DFT results

Cu₂InBS₄ (space group I4̄, no. 82) was studied in a search for surface states (r2SCAN), where its calculated in-gap extent of unoccupied surface states below the bulk CBM equals 0.00 eV, its calculated intrusion of filled surface bands into the bulk gap equals 0.00 eV and its calculated part of the energy gap Eg taken up by surface states equals 0.00 eV. CsSbClF₃ (space group Pbca, no. 61) was studied in DFT-r2SCAN, where its formation energy from the elements equals -2.45 eV atom⁻¹. Within HSE06 with spin-orbit coupling where it matters, at 300 K, PbAlO(BO₃) (space group Pnma, no. 62) is found to have a m*_DOS,e (HSE06) of 3.22 mₑ. Pd6BeSb2 (space group P-62m) was studied in DFT-r2SCAN, where its V/N equals 15.7 Å³ per atom. Within DFT-r2SCAN, LaY15Pt16P16 (space group Fmm2) is found to have a shear modulus of elasticity of 53 GPa and a modulus of elasticity in tension of 140 GPa. copper vanadium rhenium oxide (Cu₈V₇ReO₃₂) (space group Cm, no. 8) was studied in r2SCAN+U+rVV10, where its formation energy from the elements equals -1.50 eV atom⁻¹. Within DFT-r2SCAN, vanadium diantimonide (VSb₂) (space group I4/mcm, no. 140) is found to have an average vacancy-set energy of 0.32 eV. bismuth gallium oxide (BiGaO₄) (space group Cmmm, no. 65) was studied in DFT-HSE06, where its calculated minimum direct band gap equals 0.85 eV. Within DFT-HSE06, Ag₂HgSnSeS₃ (space group Cm, no. 8) is found to have a calculated minimum direct band gap of 0.80 eV. Within the study of a defect (r2SCAN, against HSE06's band edges), C on O's site in BaSr3O4 (space group Pm-3m) is found to have a defect formation energy for a midgap Fermi level, minimized over the allowed atomic chemical potentials of 3.26 eV. Within DFT-r2SCAN, Cu₁₆Ga₁₅OsSe₂₄S₈ (space group P1, no. 1) is found to have a V/N of 20.9 Å³ per atom. intermetallic Ca₃PdCu (001) (space group P2₁/m, no. 11) was studied in DFT-r2SCAN, where its E_vac − EF equals 2.78 eV. aluminum zirconium selenide (AlZr₄Se₈) (space group F4̄3m, no. 216) was studied in DFT-r2SCAN, where its D_calc equals 5.33 g/cm3, its energy above the convex hull of competing phases equals 25 meV/atom, its E_coh per atom equals 5.03 eV atom⁻¹ and its total density of states (TDOS) at EF equals 0.38 per eV per atom. Within DFT-r2SCAN, samarium platinum germanide (SmPtGe₂) (space group Immm, no. 71) is found to have a formation energy from the elements of -0.97 eV atom⁻¹. intermetallic Pt₂Sn (space group Pnma, no. 62) was studied in DFT-r2SCAN, where its total magnetic moment per atom equals 0.00 Bohr magnetons per atom. Within DFT-r2SCAN, Be15CoO16 (space group Cm) is found to have a D_calc of 3.28 g/cm3, an energy above the convex hull of competing phases of 40 meV/atom and an E_coh per atom of 6.18 eV atom⁻¹. Within r2SCAN+rVV10, zinc tungsten nitride (Zn₃WN₄) (space group Pmn2₁, no. 31) is found to have a total magnetic moment per atom of 0.00 Bohr magnetons per atom. Within DFT-r2SCAN, CaLa2C (space group P-3m1) is found to have a V/N of 31.8 Å³ per atom. rock-salt ScSb (space group Fm-3m) was studied in DFT-PBEsol, where its weighted surface energy γ̄ (Wulff shape) equals 0.654 J m⁻², its area fraction of the dominant facet family in the Wulff shape equals 100 %, its equilibrium crystal shape (ECS) flatness equals 1, its elongation of the equilibrium crystal habit equals 1, its sphericity of the Wulff shape equals 0.81 and its formation energy of a 5 nm nanoparticle equals -0.841 eV atom⁻¹. Ti₄GeC₃ MAX phase was studied in DFT-r2SCAN, where its D_calc equals 5.31 g/cm3, its energy above the convex hull of competing phases equals -3 meV/atom, its E_coh per atom equals 6.64 eV atom⁻¹ and its total density of states (TDOS) at EF equals 0.30 per eV per atom. Within r2SCAN+rVV10, YSiTe₃ (space group P2₁/m, no. 11) is found to have a V/N of 31.2 Å³ per atom. Within DFT-HSE06, fergusonite lanthanum niobate is found to have a calculated band gap Eg of 5.37 eV. Measurements on it find a band gap of 4.35 eV (monoclinic fergusonite, powder, UV-vis diffuse reflectance). Within DFT-r2SCAN, intermetallic Ca₃Hg (space group Pnma, no. 62) is found to have a formation energy from the elements of -0.35 eV atom⁻¹. As measured, it has a formation enthalpy of -118 kJ/mol (298 K, Knudsen effusion mass spectrometry). Within DFT-r2SCAN, intermetallic ZrAu (211) (space group P4/mmm, no. 123) is found to have a surface energy σ of 1.52 J m⁻². La2SbI2 (space group P-3m1) was studied in r2SCAN+rVV10, where its formation energy from the elements equals -1.65 eV atom⁻¹. potassium triniobate (KNb₃O₈) (space group Cmcm, no. 63) was studied in DFT-HSE06, where its formation energy from the elements equals -2.72 eV atom⁻¹. Within DFT-r2SCAN, intermetallic Ca₄RhZn (space group F4̄3m, no. 216) is found to have a surface energy of the most stable facet and termination of 0.51 J m⁻² and a Φ (lowest-energy face, lowest-energy termination) of 2.74 eV. Within DFT-HSE06, TlCr3O8 (space group C2/m) is found to have a total magnetic moment per atom of 0.00 Bohr magnetons per atom. Sc₄SeS₄ (space group C2/m, no. 12) was studied in r2SCAN+rVV10, where its V/N equals 20.1 Å³ per atom. strontium cerium zirconium oxide (Sr₈CeZr₇O₂₄) (space group P1̄, no. 2) was studied in r2SCAN0, where its total magnetic moment per atom equals 0.00 Bohr magnetons per atom. The (0001) surface of BiSb3Te6 (space group R3m) (another cut) was studied in r2SCAN+rVV10, where its surface energy σ equals 0.17 J m⁻². The (101) facet of beryllium vanadium oxide (Be₁₅VO₁₆) (space group P1, no. 1) was studied in DFT-r2SCAN (remark: may be polar), where its surface energy σ equals 1.20 J m⁻².